Task: estimate the GLLB-SC result for orthorhombic AsO4Ta (space group Cmmm, orthorhombic) (1.5 GPa).
Answer: electron band mass 0.47 m_e

Q: What does DFT (PBEsol) give for monoclinic In3N7Sc4 (space group Cm, monoclinic)?
A: The electron band mass is 0.71 m_e.

Task: estimate the r²SCAN+rVV10 result for litharge (OPb).
Answer: electron band mass 0.32 m_e

Task: estimate the SCAN result for CsCuCl3 (space group C2221) (+1% biaxial strain in the (001) plane) (remark: doubtful).
Answer: electron band mass 4.43 m_e

Q: What does DFT (r2SCAN) give for monoclinic ordered Sc0.25Al0.75N (space group Cm, monoclinic) ((100) biaxial strain, ε = +1%)?
A: The electron band mass is 0.34 m_e.

Q: What does revTPSS give for orthorhombic Nb2O5 (space group Pbam, orthorhombic) (-0.5% axial strain in the [010] direction) (remark: doubtful)?
A: The electron band mass is 1.02 m_e.
As measured, Nb2O5 (α) has an electron mass of 4 m_e (oxygen-deficient, n-type, Seebeck effect).

Q: What does DFT (PBEsol) give for cubic Mg2O4Si (space group Fd-3m, cubic) (sheared by +5.4% between the [001] and [110] axes)?
A: The electron band mass is 0.38 m_e.

Task: estimate the GFN1-xTB (tight binding) result for marshite (CuI) ((111) biaxial strain, ε = -2.25%).
Answer: electron band mass 0.16 m_e
As measured, unstrained CuI (F-43m) has an electron mass of 0.3 m_e (quoted handbook value).

Task: estimate the revTPSS result for 2H-SiC (space group P63mc) (+1.6% biaxial strain in the (10-10) plane).
Answer: electron band mass 0.35 m_e
In experiments on unstrained SiC (α, P63mc), the electron mass is 0.6 m_e (averaged effective mass).

Task: estimate the PW91 result for K4BiPCl12 (space group R-3m).
Answer: electron band mass 1.34 m_e

Q: What does DFT (PBEsol) give for tetragonal ordered MgSe0.8Te0.2 (space group I-4m2, tetragonal)?
A: The electron band mass is 0.19 m_e.

Task: estimate the r²SCAN+rVV10 result for tetragonal Cd2CsKN4Y2 (space group I-42m, tetragonal) ((001) biaxial strain, ε = -1.6%).
Answer: electron band mass 0.25 m_e

Q: What does WC give for tetragonal GeO2?
A: The electron band mass is 0.19 m_e.

Q: What does GLLB-SC give for cassiterite (O2Sn) ((001) biaxial strain, ε = +1%)?
A: The electron band mass is 0.23 m_e.
When unstrained O2Sn (P42/mnm) is measured, the electron mass is 0.3 m_e (density-of-states).

Q: What does DFT (PBE) give for orthorhombic CaHf2O5 (space group Cmcm, orthorhombic)?
A: The electron band mass is 1.91 m_e.

Q: What does DFT (r2SCAN) give for monoclinic HfO8Si3 (space group P2/m, monoclinic)?
A: The electron band mass is 0.83 m_e.

Q: What does DFT (PBEsol) give for trigonal InO3Sc (space group P3m1, trigonal) (under biaxial strain of +2.4% in the (11-20) plane, other dimensions fixed)?
A: The electron band mass is 0.32 m_e.

Task: estimate the DFT (PBE) result for BaPb2Sn3O9 (space group P4/mmm).
Answer: electron band mass 0.20 m_e

Q: What does DFT (PBEsol) give for triclinic B2O5Pb2 (space group P-1, triclinic)?
A: The electron band mass is 0.64 m_e.

Q: What does PBEsol+D3(BJ) give for orthorhombic ordered AlP0.25As0.75 (space group Pmm2, orthorhombic) ((001) biaxial strain, ε = -1.6%)?
A: The electron band mass is 0.29 m_e.

Q: What does PW91 give for rhombohedral BiCl12Cs4Ta (space group R-3m, rhombohedral) ((0001) biaxial strain, ε = +0.5%) (remark: doubtful)?
A: The electron band mass is 4.88 m_e.

Q: What does DFT (PBE) give for tetragonal Cl6Rb2Sn (space group P4/mnc, tetragonal)?
A: The electron band mass is 0.59 m_e.

Q: What does DFT (PBEsol) give for In2SnSiO7 (space group Cm)?
A: The electron band mass is 0.27 m_e.

Task: estimate the PBEsol+U result for ferruccite (BF4Na) (space group Cmcm, orthorhombic).
Answer: electron band mass 0.62 m_e

Task: estimate the DFT (PBEsol) result for HfTiO4 (space group P4/nbm) (remark: doubtful).
Answer: electron band mass 3.12 m_e

Q: What does BLYP give for rhombohedral GaInO4Zn (space group R3m, rhombohedral)?
A: The electron band mass is 0.16 m_e.
Measurements on GaInO4Zn (amorphous) find an electron mass of 0.34 m_e.

Q: What does PBEsol+D3(BJ) give for trigonal C5GeSi6 (space group P31m, trigonal) (+3% axial strain in the [11-20] direction)?
A: The electron band mass is 0.31 m_e.

Q: What does DFT (r2SCAN) give for rhombohedral Al4C3 ((0001) biaxial strain, ε = +3%)?
A: The electron band mass is 0.32 m_e.

Q: What does optB88-vdW give for MgZn3S2Se2 (space group P3m1) (+3% uniaxial strain along [1-100])?
A: The electron band mass is 0.16 m_e.

Q: What does rev-vdW-DF2 give for trigonal ordered Cd0.5Zn0.5Te (space group P3m1, trigonal) (-1% axial strain in the [11-20] direction)?
A: The electron band mass is 0.05 m_e.

Q: What does rSCAN give for 2H-Si (+1.6% axial strain in the [0001] direction)?
A: The electron band mass is 0.27 m_e.
When unstrained Si (phase not stated) is measured, the electron mass is 0.19 m_e (light electrons (smaller of two masses)).

Q: What does DFT (LDA) give for tetragonal AgCsI6Pb2 (space group P4/mmm, tetragonal)?
A: The electron band mass is 0.35 m_e.